First-principles data

Crystal  Symmetry  Case  Method  Remark  Result  lab value
B2 RuZr  Pm-3m, No. 221  -  PBE  -  cell volume per atom 17 Å³/atom  volume 17.16 Å³/atom (diffraction)
SnSi4C5  P3m1  -  PBEsol  doubtful: it includes the strain energy of another functional's geometry  ΔEf 0.1 eV/atom  -
tetragonal barium peroxide  I4/mmm, No. 139  uniaxial ε_[110] = +3%, ε⊥ = 0  PBEsol  -  nearest-neighbor distance averaged over all atoms 1.878 Å; shortest center-to-vertex distance in the Ba coordination polyhedron 2.669 Å; longest Ba–neighbour distance in the first coordination sphere 2.869 Å  -
tetragonal strontium aluminum tantalate  P4/mmm, No. 123  (110) plane strained biaxially by +1.5%, remaining dimensions unchanged  PBEsol  doubtful  hole eff. mass (directional harmonic avg.) 1.247 m_0  -
CsGe  Cmcm  -  PBE  doubtful  Fermi velocity averaged over the Fermi surface 2.615 10⁵ m/s  -
orthorhombic Sb2GeO5  Imm2, No. 44  -  PBE+D3(BJ)  -  crystal density 5.162 g/cm^3; nearest-neighbor distance averaged over all atoms 1.929 Å; a 3.378 Å; unit cell dimension b 4.923 Å; c-axis lattice parameter 15.32 Å; average distance from the Ge site to its 3 nearest neighbors 1.701 Å  -
hexagonal tin germanide SnGe  P63mc, No. 186  uniaxial strain ε = -1.6% along [11-20]  PBE  -  cell volume per atom 30 Å³/atom  -
rhombohedral Sn2SSe  R-3m, No. 166  (11-20) in-plane biaxial strain of -0.5%  PBE  -  cell volume per atom 27 Å³/atom  -
orthorhombic calcium lead titanium oxide CaPbTi2O6  Imm2, No. 44  -  PBEsol  -  hole eff. mass (directional harmonic avg.) 1.376 m_0  -
In3GaSe2S2  R3m  +2.4% biaxial strain in the (0001) plane, other dimensions held  rev-vdW-DF2  -  strain energy per atom 8.102 meV/atom; mean in-plane stress σ∥ (positive = tensile) 1.992 GPa  -
Cd4ZnTe5  Imm2  -  r2SCAN  -  cell volume per atom 34 Å³/atom  -
platinum diselenide  -  2D slab, uniaxially strained in-plane by +1%, normal to a shortest lattice vector  HSEsol  -  theoretical bandgap 1.9 eV  -
monoclinic hafnium platinum sulfide HfPtS4  P2/m, No. 10  -  LDA  -  electron effective mass 0.44 m_0  -
AlTaO4  C2/c  +0.75% biaxial strain in the (001) plane  HSE06@PBE  -  theoretical bandgap 5.3 eV  -
cubic germanium selenide  -  -  PET-OMAD-S (machine-learned potential)  -  relative total energy (R3m phase taken as zero) 7.70 meV/atom  -
hexagonal calcium iron nitride Ca3FeN3  P63/m, No. 176  (0001) in-plane biaxial strain of -0.5%  SevenNet-0 (machine-learned potential)  -  strain energy per atom 0.325 meV/atom; mean in-plane stress σ∥ (positive = tensile) -0.680 GPa  -
orthorhombic iron diantimonide  Pnnm, No. 58  (010) in-plane biaxial strain of -1.5%  PBE  doubtful  density of states N(E) averaged over approximately EF ± 0.2 eV 0.409 states/eV per atom  -
trigonal magnesium cadmium zinc sulfide MgCd2ZnS4  P3m1, No. 156  uniaxial ε_[1-100] = +2%, ε⊥ = 0  r2SCAN  -  nearest-neighbor distance averaged over all atoms 2.453 Å; shortest center-to-vertex distance in the Zn coordination polyhedron 2.341 Å; longest Zn–neighbour distance in the first coordination sphere 2.462 Å  -
tetragonal Sb2Sr2MgFe2O8  I4/mmm, No. 139  -  PBE+D3(BJ)  -  ΔEf -1.8 eV/atom  -
CuPt-type InGaP2  -  (0001) in-plane biaxial strain of +1.5%  PBEsol  -  lattice strain Δd/d0 of the (0001) planes -0.795 %  -
monoclinic SnGeO2  Cm, No. 8  -  r2SCAN  -  hole eff. mass (directional harmonic avg.) 1.032 m_0  -
half-Heusler LuPtSb  -  -  PW91  -  min. optical phonon freq. at Γ (imag. as negative) 128.9 cm⁻¹  -
layered LCO  R-3m, No. 166  (11-20) in-plane biaxial strain of -0.5%  PET-MAD-S 1.6 (machine-learned potential)  -  strain energy per atom 0.374 meV/atom; mean in-plane stress σ∥ (positive = tensile) -1.583 GPa  -
rock-salt titanium nitride  -  (001) in-plane biaxial strain of +3%  MEAM (force field)  -  strain energy per atom 35.84 meV/atom; mean in-plane stress σ∥ (positive = tensile) 18.72 GPa  -
tetragonal hafnium silicate  I41/amd, No. 141  +3% shear, axes [110] and [001]  HSE06@PBE  -  theoretical Eg^dir 7.880 eV  -
zinc-blende SiGe  -  -  LAK  -  G_Hill 65.02 GPa; VRH-averaged elastic modulus E 153.8 GPa; elastic constant C11 147.3 GPa; elastic constant C12 47.46 GPa; elastic constant C44 77.62 GPa  -
cubic potassium sodium zinc fluoride KNaZn2F6  Fm-3m, No. 225  at a pressure of 6 GPa  PBE+D3(BJ)  -  cell volume per atom 13 Å³/atom  -
tetragonal scandium gallium aluminum arsenide ScGaAl2As4  I4/mmm, No. 139  fixed ScInAl2As4 cell  LAK  -  density of states N(E) averaged over approximately EF ± 0.2 eV 0.370 states/eV per atom  -
orthorhombic Y6Co2In intermetallic  Immm, No. 71  -  PBE  -  net spin moment 0.0 μ_B/atom  -
rhombohedral Zr2MoRh3 intermetallic  R-3m, No. 166  -  PBE  -  ΔEf -0.5 eV/atom  -
zinc-blende aluminum arsenide  F-43m, No. 216  (001) in-plane biaxial strain of -2%  GW (G0W0@LDA)  -  theoretical bandgap 1.8 eV  unstrained AlAs (F-43m): band gap 2.2 eV (298 K)
orthorhombic Mg4SeTe3  Pmm2, No. 25  -  HSE06@PBE  -  theoretical bandgap 2.8 eV  -